DFT results

SevenNet-0+D3(BJ) (machine-learned potential) gives HfPtS4 (space group P2/m) (-0.75% biaxial strain in the (100) plane) an energy relative to the unstrained cell of 0.806 meV/atom and a mean in-plane stress, positive in tension of -0.922 GPa.
r²SCAN gives Hf3ScTi4Si8 (space group Pm) a density of states within about 0.4 eV of the Fermi level of 0.365 states/eV per atom.
GGA-PBEsol predicts that MoNiP2 (space group P-3m1) ((0001)-plane biaxial strain: +1.6%, cell clamped out of plane) has a density of states within about 0.2 eV of the Fermi level of 0.286 states/eV per atom, an energy relative to the unstrained cell of 9.095 meV/atom and a mean in-plane stress, positive in tension of 6.875 GPa.
DFT-LDA predicts that SnSi11 (space group R3) (remark: doubtful: the gap is so narrow that the bands may be inverted) has a mean electron effective mass of 0.27 m_e.
As measured, PbHfO3 (Pbam) has a volume of 14.12 Å³/atom (diffraction). GGA-PBE gives lead hafnium oxide (space group P4mm) a volume of 14.7 Å³/atom.
When CsPbBr3 (perovskite, Pnma) is measured, a = 5.874 Å (on the paper's own axes). When unstrained CsPbBr3 (orthorhombic, Pnma) is measured, the density is 4.86 g/cm³. r²SCAN predicts that orthorhombic caesium lead bromide (uniaxial [100] strain of +1%) has a lattice constant a of 9.947 Å, a lattice constant b of 4.594 Å, a lattice constant c of 16.89 Å, a density of 4.989 g/cm³, a mean distance to the nearest neighbour of 3.118 Å and a shortest distance from Pb to its first shell of neighbours of 2.868 Å.
GGA-PBE predicts that T2-MgAl2C2 (biaxially strained by -1.2% in the (0001) plane) has a hole mass (harmonic mean over directions) of 0.611 m_e, an energy relative to the unstrained cell of 4.126 meV/atom and a mean in-plane stress, positive in tension of -4.994 GPa.
GGA-PBE predicts that Co2HfSi2 (space group I4/mmm) (at 16 GPa) has a lattice constant a of 3.644 Å, a lattice constant c of 9.432 Å, a density of 9.350 g/cm³, a mean distance to the nearest neighbour of 2.320 Å, a shortest distance from Hf to its first shell of neighbours of 2.814 Å and a longest distance from Hf to its first shell of neighbours of 2.980 Å.
GGA-PBE gives BaSrHfTiO6 (space group Pmmm) (+0.5% biaxial strain in the (001) plane) an energy relative to the unstrained cell of 0.604 meV/atom and a mean in-plane stress, positive in tension of 1.619 GPa.
MACE-MPA-0 (machine-learned potential) predicts that Ba2HgZnO4 (space group P2) has a lowest optical phonon at the zone centre (negative if imaginary) of 17.34 cm⁻¹.
DFT-LDA gives SrPbTiSnO6 (space group Pmmm) a computed smallest direct gap of 2.713 eV.
rigid-ion Morse (force field) predicts that aluminum(III) oxide (space group R3m) (biaxially strained by -1% in the (0001) plane) has an energy relative to the unstrained cell of 3.092 meV/atom and a mean in-plane stress, positive in tension of -5.740 GPa.
WC gives a two-dimensional (2D) nanosheet of tungsten(IV) sulfide a lowest optical phonon at the zone centre (negative if imaginary) of 293.4 cm⁻¹.
GGA-PBE gives MgCdZn2O4 (space group Pm) (biaxially strained by +3% in the (100) plane) a lattice constant a of 4.504 Å, a lattice constant b of 3.445 Å, a lattice constant c of 6.949 Å, a density of 5.106 g/cm³, a mean distance to the nearest neighbour of 2.034 Å and a shortest distance from Zn to its first shell of neighbours of 2.004 Å.
GGA-PBEsol predicts that PtAgCuAl (space group Pmmm) has a transverse speed of sound in a polycrystal of 2.094 km/s and an elastic Debye temperature of 290.2 K.
WC predicts that Fe3Co3Si2 (space group R3m) has a largest spin moment on one atom of 2.675 μB.